First-principles data

When ClCsO2 (space group Cmcm) is calculated with optB88-vdW, the harmonic average of the effective mass of holes over crystal directions is 2.226 mₑ. When YAlB2O6 (space group R-3) is calculated with DFT (r2SCAN) (remark: doubtful), the harmonic average of the effective mass of holes over crystal directions is 2.515 mₑ. We ran DFT (PBEsol) on Gd2O3 (space group P-4m2) and found that its maximum spin magnetic moment on a single atom is 6.767 μ_B and its energy relative to the C2/m phase is 194.8 meV atom⁻¹. We ran PET-OMat-S (machine-learned potential) on Mo3Au5 (space group Pmm2) and found that its E_f is 0.16 eV per atom. We ran DFT (r2SCAN) on Mo2Se8TaW (space group P-6m2) and found that its DOS within ~0.4 eV of EF is 0.201 states/eV per atom. We ran DFT (r2SCAN) on AgCo (space group R-3m) (under biaxial strain of +1.6% in the (0001) plane) and found that its atomic volume is 14.7 A^3/atom. We ran DFT (PBEsol) on GdHfN2 (space group R-3m) and found that its atomic volume is 12.8 A^3/atom. When NiSnZr (space group Cmcm) is calculated with vdW-DF-cx (remark: doubtful: it includes the strain energy of another functional's geometry), the E_f is -0.42 eV per atom. When CuDy2Ga (space group P4/mmm) (-2.25% strain along the [001] axis, no transverse cell relaxation) is calculated with hybrid DFT (HSE06) (remark: not the ground state), the DOS within ~0.2 eV of EF is 0.550 states/eV per atom, the electron spin polarization in an energy window around EF is 16.39 %, the maximum spin magnetic moment on a single atom is 5.123 μ_B, the energy difference ΔE with respect to the unstrained lattice is 3.811 meV atom⁻¹ and the stress along the uniaxial loading direction (positive for tension) is -2.581 GPa. When WPt7 (space group Fm-3m) is calculated with MACE-MPA-0 (machine-learned potential), the Voigt–Reuss–Hill shear modulus is 81.25 GPa, the polycrystalline Young's modulus (Hill) is 221.9 GPa, the elastic stiffness c11 is 359.9 GPa, the elastic stiffness c12 is 232.4 GPa, the elastic stiffness c44 is 95.61 GPa and the Poisson's ratio from the Hill-averaged bulk and shear moduli is 0.365. Experimentally, unstrained Ga2Se3 (β, Cc) has a band gap of 2.04 eV (77 K, indirect, electroabsorption). When Ga2Se3 (space group Pnma) (with the lattice vectors of Sb2Se3) is calculated with PBE0-1/3, the computed energy band gap is 2.62 eV. We ran HSE06+D3(BJ) on SiSe2 (space group Pa-3) (remark: doubtful: it includes the strain energy of another functional's geometry) and found that its energy relative to the P21/c phase is 432.8 meV atom⁻¹. We ran hybrid DFT (HSE06) on RbKH2I4 (space group I422) (+3% uniaxial strain along [100]) and found that its c-axis length is 27.20 Å, its density is 3.441 g/cm³, its average nearest-neighbor distance is 2.370 Å, its shortest K–neighbor distance in the first coordination shell is 3.722 Å, its longest center-to-vertex distance in the K coordination polyhedron is 3.888 Å and its mean transverse strain ε_trans is -0.935 %. We ran DD-PBE0 on MnNa2Se4Sn (space group I-4) and found that its net magnetic moment μ is 0.00 μB per atom. When Br2Fe (P-3m1) is measured, the volume is 25.63 Å³/atom (293 K, diffraction). We ran rVV10 on Br2Fe (space group C2/m) (remark: not the ground state) and found that its atomic volume is 25.1 A^3/atom. When HgCd2SnS4 (space group Cmmm) is calculated with PET-MAD-S 1.6 (machine-learned potential), the E_f is -0.51 eV per atom. We ran DFT (LDA) on C10H2I2O2S2 (space group C2/c) (remark: doubtful) and found that its CBM effective mass is 3.93 mₑ. We ran r2SCAN+D3(BJ) on C18H14O2S2 (space group P-1) (remark: without LO-TO splitting) and found that its top zone-centre optical mode is 3204 cm-1. We ran DFT (LDA) on SrCoHgGa2 (space group P4/mmm) and found that its R(589 nm) is 54.35 %, its index of refraction at 589 nm is 4.229, its k at 589 nm is 3.117, its index of refraction at 193 nm is 0.974 and its k at 193 nm is 1.883. We ran MACE-MPA-0 (machine-learned potential) on Bi2O6RuTi (space group R3) (remark: without LO-TO splitting) and found that its top zone-centre optical mode is 577 cm-1. We ran DFT (PBEsol) on Cr5Mn (space group Cmmm) and found that its atomic volume is 11.0 A^3/atom. When Fe5PtNi2 (space group I4/mmm) is calculated with PET-OMat-S (machine-learned potential), the Voigt–Reuss–Hill shear modulus is 56.55 GPa, the polycrystalline Young's modulus (Hill) is 151.2 GPa, the elastic stiffness c11 is 184.2 GPa, the elastic stiffness c12 is 153.2 GPa, the elastic stiffness c13 is 120.8 GPa and the elastic stiffness c33 is 229.0 GPa. Experimentally, unstrained Co3V (P6/mmm) has a volume of 11.21 Å³/atom (diffraction). When L12 Co3V (under biaxial strain of +1% in the (111) plane) is calculated with DFT (r2SCAN), the atomic volume is 10.7 A^3/atom. We ran PET-OMat-S (machine-learned potential) on Au3Cu3P2S8 (space group P1) and found that its atomic volume is 20.3 A^3/atom.